Calculated properties

InGa2P3(100) slab [C2], film 5.9 angstroms in thickness by r2SCAN -> surface energy σ 0.88 J m⁻²
CaGeO3 perovskite [Pnma], point defect Se_O (4-fold site), 1-in-24 replacement by WC (remark: doubtful: it includes the strain energy of another functional's geometry) -> substitutional energy 5.85 eV
ZnCdHgO3 [C2/m] by PBEsol -> incompressibility 71 GPa
Hg2ZnSTe2(100) slab [I-4m2], film 6.5 angstroms in thickness by HSEsol -> calculated bandgap energy 1.40 eV
TiVAs(100) slab [P4/nmm], film 10.6 angstroms in thickness by MS0 (remark: doubtful: it includes the strain energy of another functional's geometry) -> surface energy σ 2.13 J m⁻²
Y2ScZr3N6 [C2/m] by BEEF-vdW (remark: doubtful: it includes the strain energy of another functional's geometry) -> ΔE_f -1.75 eV atom⁻¹
rhombohedral La2CoMnO6, point defect Al_Mn, 1-in-4 replacement by r2SCAN -> unit cell dimension a 5.513 Å, c-axis lattice parameter 13.22 Å, ⟨d_NN⟩ (dopant site, 6-fold coordination) 1.908 Å, relative change in volume per atom -0.040 %
ordered Hf0.5Zr0.5S1.25Se0.75 [P3m1], point defect As_S (site 5 of 5), 1-in-15 replacement by r2SCAN+D3(BJ) -> substitutional energy 3.06 eV
Ba2ZnAl2(010) slab [Immm], film 10.3 angstroms in thickness by HISS+SOC -> work function 3.35 eV
Al5P2Sb3 [I-4m2] by r2SCAN -> calculated bandgap energy 1.04 eV
Hf4Ti2Al3C3 [C2/c] by LDA -> near-Fermi-level density of states (DOS, window half-width ≈ 0.4 eV) 0.388 states/eV per atom
cubic BP(110) slab, film 9.6 angstroms in thickness by HSE06 -> calculated smallest valence-to-conduction band gap at the same k-point 2.347 eV [experimental value: BP (F-43m): smallest direct gap = 4.25 eV (film, photo- and electroreflectance)]
CaMnIrGe2(100) slab [I-4m2], film 6.0 angstroms in thickness by PBEsol -> total magnetic moment per atom 0.63 μ_B/atom
SnPtSe4 [P-3m1], I substituting for Se (site 4 of 4), 1 in 24 by r2SCAN+D3(BJ) -> near-Fermi-level density of states (DOS, window half-width ≈ 0.4 eV) 0.183 states/eV per atom
Hf2PtS3Se3 [Cm], sheet, 2-layer slab by HISS (remark: doubtful) -> electron affinity χ 4.60 eV
Bi2S2Te [R3m] by r2SCAN+D3(BJ) -> m_e* 0.24 m_0
RhCo4 [P-6m2] by PET-OMat-S (machine-learned potential) -> elastic tensor component C44 88.35 GPa, Voigt-Reuss-Hill Poisson ratio ν_VRH 0.248
Ag5Al7 [Pm], point defect Pt_Ag (site 4 of 5), 1-in-10 replacement by r2SCAN+SOC -> substitutional energy -2.12 eV
In5AlP6 [R3] by PET-OMAD-S (machine-learned potential) -> Debye characteristic temperature from elastic data 302.4 K
Hf3RhCo2Al3, (10-10) film, about 12 Å thick, orientation given in the ordered crystal's axes, with zirconium in place of the outermost hafnium by HSE06 -> calculated bandgap energy 0.00 eV
Sr2CuGe2O7 [P-42_1m] by PBEsol -> mean atomic volume 14.8 Å³ per atom
La2Cu3Ge [Fmmm], point defect Ge_Cu[0] (site 2 of 2), simulation box of 36 atoms by r2SCAN+SOC -> near-Fermi-level density of states (DOS, window half-width ≈ 0.4 eV) 0.594 states/eV per atom
Li2NiO6I [R3], Cu substituting for Ni, 1 in 4 by r2SCAN+rVV10 -> near-Fermi-level density of states (DOS, window half-width ≈ 0.4 eV) 0.190 states/eV per atom, DOS spin polarization near E_F 55.60 %, net spin magnetization integrated over the cell 5 Bohr magnetons, max. atomic spin moment m_s 1.001 Bohr magnetons
ScHfCu [I4mm] by r2SCAN+D3(BJ) -> near-Fermi-level density of states (DOS, window half-width ≈ 0.4 eV) 1.121 states/eV per atom
Cs2KMoBr3Cl3 [Fmm2] by optPBE-vdW (remark: doubtful) -> m_e* 2.04 m_0
Ca4BiTe2Br [Cccm] by BLYP+D3(BJ) -> m_e* 0.35 m_0
In4AlAs3Sb2 [Cm], (010) surface, 6.5 Å film by r2SCAN -> electron affinity χ 4.43 eV
SnS(001) slab [P2_12_12_1], film 8.3 angstroms in thickness by PBEsol -> calculated bandgap energy 1.18 eV [experimental value: bulk SnS (orthorhombic (GeS-type, Pnma)): band gap = 1.16 eV (single crystal, 20 K, x-polarised optical absorption)]
BeZnS2(010) slab [Cm], film 7.2 angstroms in thickness by PBEsol -> calculated bandgap energy 2.99 eV
LuNi4Cd [F-43m], neutral Ni-on-Cd antisite, 24-atom cell by r2SCAN+rVV10 -> near-Fermi-level density of states (DOS, window half-width ≈ 0.4 eV) 0.996 states/eV per atom
TiAu2 [I4/mmm], point defect Mg_Ti, x_Mg = 20% by PBEsol -> near-Fermi-level density of states (DOS, window half-width ≈ 0.4 eV) 0.502 states/eV per atom, net spin magnetization integrated over the cell 0.000 Bohr magnetons, max. atomic spin moment m_s 0.000 Bohr magnetons
Co4InSe8 [F-43m] by r2SCAN -> unit cell dimension a 10.23 Å